Cr2SnGe (Pmc21)
functional: DFT (r2SCAN)
formation energy: 0.13 eV/atom

Ir3B (#167)
functional: DFT (r2SCAN)
volume: 12.9 Å³/atom

Sc4AlN5 (#31)
functional: DFT (r2SCAN)
volume: 11.2 Å³/atom

Fe4VSe5 (#12)
functional: r2SCAN+rVV10
volume: 20.8 Å³/atom

CoThCl6 (#14)
functional: r2SCAN+U+rVV10
remark: the magnetic order is undecided
magnetic moment: 0.38 μB/atom

Li6Ni2CuN3 (#164), double counting: fixed, bands: r2scan, kelvin: 600
functional: r2SCAN+DMFT at 600 K with a fixed double counting, paramagnetic
paramagnet's gap by DMFT: 0.0 eV
paramagnet's largest lasting local moment along one axis by DMFT: 0.43 μB
largest instantaneous local moment along one axis by DMFT: 1.07 μB

α-LiIO3
functional: DFT (r2SCAN)
volume: 13.4 Å³/atom
experiment: volume 13.44 Å³/atom (diffraction)

Au2SnMoS6 (#2)
functional: r2SCAN+rVV10
magnetic moment: 0.00 μB/atom

Cs3(AsF6)F (P4/mbm), (301) surface
functional: r2SCAN+rVV10
remark: perhaps lowered by a distortion
surface energy: 0.13 J/m2

Ni4GaAl2 (I4/mmm), (105) surface, no spin
functional: DFT (r2SCAN)
work function: 4.66 eV

Nb5Mn3 (Im-3m)
functional: DFT (r2SCAN)
theoretical band gap: 0.00 eV

PdB3 (P1)
functional: DFT (r2SCAN)
magnetic moment: 0.00 μB/atom

chalcopyrite LiAlTe2
functional: the Wannier-Mott model (on r2SCAN's masses and permittivity)
remark: by the Wannier-Mott model
theoretical binding energy of the exciton that the optical gap counts: 0.09 eV

CuMgNi2O4 (#139)
functional: r2SCAN+U
density: 6.06 g/cm³
energy above competing phases: 62 meV/atom

Cu2FeAlO4 (P-3m1)
functional: r2SCAN+U
gain of a spin spiral over the lowest collinear order: 0.4 meV per magnetic atom

MgNiFeSnSe4 (#7)
functional: r2SCAN+rVV10
remark: the magnetic order is undecided
magnetic moment: 0.00 μB/atom

ZrV3O9 (#9)
functional: r2SCAN+U
remark: the magnetic order is undecided
largest atomic moment: 0.58 μB
magnetisation: 0.05 T
lead of parallel spins over the best other order: 0.0 meV per magnetic atom

Sr4O3 (#99)
functional: DFT (r2SCAN)
remark: the magnetic order is undecided
largest atomic moment: 0.08 μB
magnetisation: 0.01 T
size of the spin polarisation at Fermi level: 17 %

Au3F8 (#14)
functional: r2SCAN+rVV10
density: 8.01 g/cm³
energy above competing phases: -20 meV/atom
cohesive energy: 2.82 eV/atom

FeBe2 (#227)
functional: DFT (r2SCAN)
volume: 8.7 Å³/atom
experiment: FeBe2 (P63/mmc): volume 8.84 Å³/atom (diffraction)

Co3WN5 (#156)
functional: DFT (r2SCAN)
formation energy: 0.05 eV/atom

CaCu2O3 (Cmmm)
functional: r2SCAN+U+rVV10
bulk modulus: 125 GPa

SnS2 (#137)
functional: r2SCAN+rVV10
density: 3.92 g/cm³
energy above competing phases: 107 meV/atom
cohesive energy: 3.62 eV/atom
experiment: SnS2 (P-3m1): density 4.5 g/cm³ (288 to 298 K), cohesive energy 3.49 eV per atom (heats of formation)

AlZr2Se6 (#156)
functional: r2SCAN+rVV10
volume: 24.8 Å³/atom

PdTe2 (#186)
functional: DFT (r2SCAN)
volume: 26.4 Å³/atom
experiment: PdTe2 (P-3m1): volume 23.90 Å³/atom (113 K, diffraction)

Ruddlesden-Popper Ba2SnO4 (#139)
functional: hybrid DFT (HSE06)
theoretical band gap: 4.37 eV

CaY2Ti2O7 (#8), double counting: following, bands: pbesol, kelvin: 600
functional: PBEsol+DMFT at 600 K, paramagnetic
gap of the paramagnet by DMFT: 0.5 eV
paramagnet's largest lasting local moment along one axis by DMFT: 0.91 μB
largest instantaneous local moment along one axis by DMFT: 1.33 μB

Mn2HfF12 (R-3)
functional: r2SCAN+U
remark: the magnetic order is undecided
magnetic moment: 0.40 μB/atom

BiSc3O6 (#4)
functional: r2SCAN+rVV10
volume: 12.9 Å³/atom

Y5C3P (P63/mmc)
functional: DFT (r2SCAN)
formation energy: -0.53 eV/atom

Fe8Al (R-3), (0001) surface
functional: DFT (r2SCAN)
surface energy: 2.67 J/m2

ZnTaN2 (#51)
functional: DFT (r2SCAN)
volume: 13.0 Å³/atom